w-aluminum nitride, +1% biaxial strain in the (0001) plane by GGA-PBEsol => strain normal to the (0001) plane -0.613 %
YB6 [Pm-3m], +4.5% biaxial strain in the (001) plane by r²SCAN => density of states within about 0.2 eV of the Fermi level 0.130 states/eV per atom, energy relative to the unstrained cell 55.98 meV/atom, mean in-plane stress, positive in tension 18.59 GPa
YKSe2 [R-3m] by GLLB-SC => computed smallest direct gap 4.476 eV
TaAgCuAl [P4mm] by r²SCAN (remark: doubtful) => electron-phonon coupling constant λ 0.195
rock-salt strontium sulphide by HSE06@PBE => computed band gap 3.48 eV; vs expt.: band gap = 4.1 eV (298 K)
B2 OsZr by GGA-PBE => volume 17.6 Å³ per atom; vs expt.: volume = 17.37 Å³/atom (diffraction)
rock-salt scandium antimonide, at 3 GPa by GGA-PBEsol => lattice constant a 5.730 Å, density 5.885 g/cm³, mean distance to the nearest neighbour 2.865 Å, shortest distance from Sc to its first shell of neighbours 2.865 Å, longest distance from Sc to its first shell of neighbours 2.865 Å, change in volume -3.769 %; vs expt.: ScSb (NaCl type, Fm-3m) at ambient pressure: a = 5.859 Å
WTaZr2N2 [P4mm] by GGA-PBE => volume 14.9 Å³ per atom
TlBiTeSe [C2/m] by GGA-PBE => electron effective mass 0.11 electron masses
GaAl2Sb2As [I-4m2] by PBEsol+D3(BJ) (remark: doubtful: it includes the strain energy of another functional's geometry) => formation energy -0.13 eV per atom
Mg3ZnSe4 [P-43m] by GGA-PBEsol => density 3.743 g/cm³, mean distance to the nearest neighbour 2.502 Å, lattice constant a 5.863 Å, mean distance from Zn to its 4 nearest neighbours 2.465 Å, mean distance from Mg to its 4 nearest neighbours 2.564 Å
δ′-Al3Li [Pm-3m] by GGA-PBEsol => volume 16.0 Å³ per atom